{"formula": "Cr3AlB2", "sg": "Pmmn, no. 59", "xc": "r²SCAN", "rigidity modulus [GPa]": 170, "elastic modulus [GPa]": 389}
{"formula": "K2CuF4", "sg": "I4/mmm", "xc": "r²SCAN+rVV10", "magnetization M [Bohr magnetons per atom]": 0.1}
{"formula": "K2MgCrF6", "sg": "P4/mmm, no. 123", "xc": "PBE+U", "magnetization M [Bohr magnetons per atom]": 0.0}
{"formula": "Ti4VMn6Co", "sg": "R-3m", "xc": "r²SCAN", "heat of formation [eV atom⁻¹]": -0.2}
{"formula": "Ta2VB2", "sg": "P4/mbm", "xc": "GGA-PBE", "heat of formation [eV atom⁻¹]": -0.8}
{"formula": "Mg3OsH6", "sg": "Cm, no. 8", "xc": "r²SCAN", "density [g/cm³]": 4.45, "decomposition energy ΔE_d (compound minus competing phases) [meV/atom]": 68, "cohesive energy (E_coh) [eV atom⁻¹]": 3.02}
{"formula": "Lu2Ni3AlSi4", "sg": "Ibam, no. 72", "xc": "GGA-PBE", "volume [A^3/atom]": 15}
{"formula": "BaSrHg2O4", "sg": "P-3m1, no. 164", "xc": "r²SCAN+rVV10", "magnetization M [Bohr magnetons per atom]": 0.0}
{"formula": "CsH", "sg": "Pm-3m", "xc": "r²SCAN+rVV10", "heat of formation [eV atom⁻¹]": 0.1, "lab value": "CsH (fcc, Fm-3m): formation enthalpy = -54.21 kJ/mol"}
{"formula": "KV4O8", "sg": "I4/m, no. 87", "xc": "r²SCAN", "magnetization M [Bohr magnetons per atom]": 0.4}
{"formula": "Cs2Cr3P3", "sg": "Amm2", "xc": "r²SCAN+rVV10", "magnetization M [Bohr magnetons per atom]": 0.3}
{"formula": "orthorhombic CaVO3", "sg": "Pnma, no. 62", "case": "bands: r2scan, kelvin: 600", "xc": "r²SCAN+DMFT on the frontier bands at 600 K, paramagnetic", "paramagnetic DMFT energy gap in a low-energy model of the frontier bands [eV]": 0.0}
{"formula": "Li2TiGeO5", "sg": "P-1, no. 2", "xc": "an optimally tuned hybrid (PBE-based)", "optimally tuned short-range exact-exchange fraction [%]": 23.4, "position variance ⟨r²⟩ − ⟨r⟩² of the tuning Wannier function [Å²]": 1.10}
{"formula": "CsCoFeTe3", "sg": "Ama2, no. 40", "xc": "r²SCAN+rVV10", "maximum local moment m_max [Bohr magnetons]": 3.25, "J_s [T]": 0.00, "energy of the lowest non-ferromagnetic order relative to the ferromagnetic state [meV per magnetic atom]": -195}
{"formula": "NaGeCl3", "sg": "Pnma, no. 62", "xc": "G₀W₀@r²SCAN, before the exciton", "theoretical G₀W₀ quasiparticle gap (excitonic effects neglected) [eV]": 6.08}
{"formula": "CuMnCrO4", "sg": "Imma, no. 74", "xc": "r²SCAN+U", "volume [A^3/atom]": 10}
{"formula": "LaEu2NiO6", "sg": "P-1, no. 2", "xc": "the learned potential PET-OMATPES, at its own relaxed structure and not DFT's", "MLFF-relaxed volume [A^3/atom]": 13.70, "formation energy (MLIP relaxation, no DFT) [eV atom⁻¹]": -2.764, "ML-predicted energy above hull at the ML-relaxed geometry [meV/atom]": 76}
{"formula": "K3Li(NO3)4", "sg": "R3m", "case": "no spin", "xc": "r²SCANh", "density [g/cm³]": 2.06}
{"formula": "Cs2MgBr4", "sg": "P21/m", "xc": "r²SCAN", "density [g/cm³]": 3.55, "decomposition energy ΔE_d (compound minus competing phases) [meV/atom]": 11, "cohesive energy (E_coh) [eV atom⁻¹]": 3.13}
{"formula": "Rb2CoI4", "sg": "Fd-3m, no. 227", "xc": "r²SCAN+U", "heat of formation [eV atom⁻¹]": -1.1}
{"formula": "NbBr2Cl2", "sg": "Cm, no. 8", "xc": "perturbation theory for the dielectric response (r²SCAN)", "optical dielectric constant entering the Fröhlich polaron model": 4.49}
{"formula": "NaGaH8", "sg": "I-4, no. 82", "xc": "r²SCAN", "volume [A^3/atom]": 15}
{"formula": "FeOCl", "sg": "Pmm2, no. 25", "xc": "r²SCAN+U", "heat of formation [eV atom⁻¹]": -1.2, "lab value": "FeOCl (Pmmn): formation enthalpy = -414.2 kJ/mol (powder, 298 K, calorimetry)"}
{"formula": "La2Co2I", "sg": "P63/mmc, no. 194", "case": "double counting: fixed, kelvin: 600", "xc": "PBEsol+DMFT at 600 K with a fixed double counting", "magnetic-ion share of the DMFT DOS at the gap edge where that share is smaller (0 if gapless or if a wide band sets the gap) [%]": 0.0}
{"formula": "RhIrO4", "sg": "I41md", "xc": "r²SCAN", "volume [A^3/atom]": 10}
{"formula": "Eu4MnS5", "sg": "I4", "xc": "GGA-PBE", "magnetization M [Bohr magnetons per atom]": 2.3}
{"formula": "Ti2OTe2", "sg": "I4/mmm, no. 139", "xc": "r²SCAN", "magnetization M [Bohr magnetons per atom]": 0.0}
{"formula": "CsLuMo2O8", "sg": "P-3m1, no. 164", "xc": "HSE", "theoretical E_gap [eV]": 5.7}
{"formula": "Na4P2S7", "sg": "Fmm2, no. 42", "xc": "r²SCAN+rVV10", "heat of formation [eV atom⁻¹]": -0.9}
{"formula": "CsAgI2", "sg": "P4/nmm", "xc": "HSE", "theoretical E_g^dir [eV]": 3.14, "density [g/cm³]": 4.64, "decomposition energy ΔE_d (compound minus competing phases) [meV/atom]": 18}
{"formula": "TiBe2Zn", "sg": "R-3m, no. 166", "xc": "GGA-PBEsol", "volume [A^3/atom]": 11}
{"formula": "MgMn3As2", "sg": "P4/nmm, no. 129", "xc": "r²SCAN", "volume [A^3/atom]": 17}